Calculated properties

Task: estimate the PBE+U result for BaLa2CoO5 (P4/mbm).
Answer: unit cell dimension a 6.869 angstrom and unit-cell parameter c 5.982 angstrom

Q: What does PBE give for HfZrNb2N4 (P2/m) (+0.8% biaxial strain in the (001) plane)?
A: The calculated bandgap energy is 0.0 eV.

Task: estimate the PBE result for L12 Ag3In ((110) in-plane biaxial strain of +1.5%).
Answer: density of states within about 0.2 eV of the Fermi energy 0.290 states/eV per atom and mean magnitude of the group velocity on the Fermi surface 12.28 10⁵ m/s

Q: What does EAM (force field) give for CoAgCu2 (Pmm2) (+0.8% uniaxial strain along [001])?
A: The E_strain is 0.216 meV/atom and the uniaxial tensile stress (negative in compression) is 0.651 GPa.

Task: estimate the PBE result for CsRbPb2Br6 (P4/mmm).
Answer: CBM effective mass 0.22 m_e

Q: What does optB88-vdW give for FeSe (P4/nmm) (+3% uniaxial strain along [110], other dimensions held) (remark: doubtful)?
A: The density of states within about 0.2 eV of the Fermi energy is 0.775 states/eV per atom, the mean magnitude of the group velocity on the Fermi surface is 2.305 10⁵ m/s and the uniaxial tensile stress (negative in compression) is 4.364 GPa.

Task: estimate the EAM (force field) result for tetrataenite (NiFe) (remark: without LO-TO splitting).
Answer: top zone-centre optical mode 297 1/cm

Q: What does PET-OMat-S (machine-learned potential) give for GeSi3C3Sn (Pm)?
A: The softest optical mode frequency at q = 0 (negative if unstable) is 89.65 1/cm.

Measurements on unstrained Sb (R-3m) find a volume of 29.96 Å³/atom (4 K, diffraction).
Task: estimate the r2SCAN result for rhombohedral Sb (R-3m) ((0001) in-plane biaxial strain of +1.2%).
Answer: V/N 32 Å3/atom

Task: estimate the PET-OMat-S (machine-learned potential) result for BaSrW2O8 (I-4) ((001) in-plane biaxial strain of +1.5%).
Answer: V/N 17 Å3/atom

In the lab, Ni0.75Pd0.25 (alloy, Fm-3m) shows a saturation moment per atom of 0.59 μB.
Task: estimate the r2SCAN result for PdNi3 (P4/mmm).
Answer: net spin moment 0.6 μ_B/atom

Q: What does PBE give for MgCdSn2O6 (R3) (shear strain of +1.8% between the [11-20] and [0001] directions)?
A: The calculated bandgap energy is 1.6 eV.

Task: estimate the PBEsol result for Li16Ta2N8O (R-3).
Answer: formation energy per atom -1.0 eV per atom

Q: What does GFN1-xTB (tight binding) give for Co3NiSi8 (R-3m) ((0001) in-plane biaxial strain of -1%)?
A: The V/N is 14 Å3/atom.

Q: What does PBE+D3(BJ) give for CdSnO2 (P4mm) (remark: doubtful)?
A: The unit cell dimension a is 3.935 angstrom.

Task: estimate the PET-OMat-S (machine-learned potential) result for InAuO (Cmme) (at 6 GPa) (remark: doubtful: it relaxed to a cell whose proportions differ from the given one's by over 8%).
Answer: V/N 19 Å3/atom

Task: estimate the PET-MAD-S 1.6+D3(BJ) (machine-learned potential) result for BiAsSe2Te (R3m).
Answer: G_H 20.54 GPa, Young's modulus (Voigt–Reuss–Hill average) 51.81 GPa, c11 77.24 GPa, c12 23.51 GPa, c13 23.18 GPa and c33 43.36 GPa

Task: estimate the PBE+U result for CoNi2F6 (P42/mnm).
Answer: formation energy per atom -2.4 eV per atom

Task: estimate the rigid-ion Morse (force field) result for Sr2ZrTiO6 (P4/mbm).
Answer: V/N 13 Å3/atom

In the lab, ZrTe2 (P-3m1) shows a density of 6.38 g/cm³ and a = 3.945, c = 6.624 Å.
Task: estimate the PBE+D3(BJ) result for ZrTe2 (P-3m1).
Answer: ρ_calc 6.761 g/cm³, avg. NN distance r_NN 2.887 angstrom, unit cell dimension a 3.876 angstrom, unit-cell parameter c 6.541 angstrom and mean bond length between the Te site and its 3 nearest neighbours 2.887 angstrom

Q: What does PBE0@PBE give for CsTlBr2 (P-3m1)?
A: The calculated lowest direct band-gap energy E_dir is 4.899 eV.

As measured, unstrained ZnS (10-layer polytype, P63mc) has a volume of 19.76 Å³/atom (diffraction).
Task: estimate the PBE result for 10H-ZnS (P63mc) (-2.4% uniaxial strain parallel to [0001]).
Answer: V/N 20 Å3/atom

Q: What does PBEsol give for In2GaAlSb4 (P3m1) (remark: doubtful)?
A: The density of states within about 0.2 eV of the Fermi energy is 0.026 states/eV per atom.

Task: estimate the MACE-MPA-0 (machine-learned potential) result for InAl (Pm-3m).
Answer: V/N 22 Å3/atom

Q: What does PBEsol give for In4Al2N3As3 (Pmm2)?
A: The unit cell dimension a is 3.625 angstrom, the b is 3.915 angstrom, the unit-cell parameter c is 16.16 angstrom, the ρ_calc is 5.646 g/cm³, the avg. NN distance r_NN is 2.230 angstrom and the shortest As–neighbor distance in the first coordination shell is 2.420 angstrom.

Q: What does r2SCAN give for Pb2ZrTiO6 (R3m) (remark: doubtful: it includes the strain energy of another functional's geometry)?
A: The structural energy difference relative to the Pmm2 form is -0.93 meV/atom.

Q: What does PBEsol give for Ge3S2Se (P2/m)?
A: The mean bond length between the Ge site and its 6 nearest neighbours is 2.705 angstrom.

Q: What does GW (G0W0 from PBE) give for Sc2O2Se (I4/mmm)?
A: The calculated lowest direct band-gap energy E_dir is 3.500 eV.

Q: What does PBE give for AlB2N3 (Cm) (-1% uniaxial strain parallel to [001])?
A: The V/N is 9 Å3/atom.

Task: estimate the SevenNet-0 (machine-learned potential) result for MnHgSeTe (P3m1) (remark: not the ground state; without LO-TO splitting).
Answer: top zone-centre optical mode 208 1/cm

Q: What does SevenNet-0 (machine-learned potential) give for Sr2HfSnO6 (P4/m)?
A: The compression modulus is 146 GPa.

Task: estimate the PBEsol result for MgSnZn2O4 (P-42m) (-1.6% uniaxial strain parallel to [001]).
Answer: calculated bandgap energy 0.6 eV